DFT results

Formula & Space group & System & Method & Remark & Highest optical phonon frequency at Γ [cm⁻¹] & experiment \\
\hline
MgHgTe2 & I-42d & at 2 GPa & DFT-r2SCAN & without LO-TO splitting & 275 & - \\
Al$_2$ZnPdSr & I4mm, No. 107 & - & PET-OMat-S (machine-learned potential) & without LO-TO splitting & 267 & - \\
Au$_3$Ni & P4/mmm, No. 123 & (001)-plane biaxial strain: -4.5% & DFT-HSE06 & without LO-TO splitting & 218 & - \\
SnCdS$_2$ & Amm2, No. 38 & cell parameters taken from PbSnS$_2$ & DFT (LDA) & without LO-TO splitting & 228 & - \\
PtN2 & Pa-3 & +1.5% uniaxial strain along [001], other dimensions held & DFT-r2SCAN & without LO-TO splitting & 890 & unstrained PtN2 (Pa-3): highest zone-centre phonon = 891 cm⁻¹ (Raman) \\
cubic spinel Ga$_2$ZnO$_4$ & - & +1.5% uniaxial deformation along [110] & DFT-r2SCAN & without LO-TO splitting & 703 & unstrained Ga2ZnO4 (Fd-3m): highest zone-centre phonon = 706 cm⁻¹ (powder, Raman) \\
AlHfSe & P4/nmm, No. 129 & - & DFT-PBEsol & without LO-TO splitting & 404 & - \\
InGaSeTe & P3m1 & -1% biaxial strain in the (0001) plane & r2SCAN+D3(BJ) & without LO-TO splitting & 261 & - \\
LuBa$_2$PO$_6$ & Fm$\bar{3}$m, No. 225 & under biaxial strain of +1.6% in the (001) plane, other dimensions fixed & HISS+SOC & without LO-TO splitting & 781 & - \\
Hf$_2$Mg$_2$AsP$_3$ & Pm, No. 6 & - & MACE-MPA-0 (machine-learned potential) & without LO-TO splitting & 304 & - \\
ordered AlAs$_{0.2}$Sb$_{0.8}$ & R3m, No. 160 & under +1.5% shear between [0001] and [11$\bar{2}$0] & DFT-PBEsol & without LO-TO splitting & 353 & - \\
Sn$_2$GePb$_5$ & Cmm2, No. 35 & - & PET-OMAD-S (machine-learned potential) & without LO-TO splitting & 183 & - \\
RbReCl6 & R-3 & on the lattice of CsReCl6 & DFT-r2SCAN & without LO-TO splitting & 368 & - \\
CuCsSe & Cmcm, No. 63 & - & DFT (LDA) & without LO-TO splitting & 348 & - \\
Zn$_4$PbS$_2$Se$_3$ & R3m, No. 160 & - & MACE-MPA-0 (machine-learned potential) & without LO-TO splitting & 307 & - \\
tetragonal WCaO$_4$ & - & - & PET-OMat-S (machine-learned potential) & without LO-TO splitting & 854 & highest zone-centre phonon = 912 cm⁻¹ (scheelite, single crystal, Raman, Ag mode) \\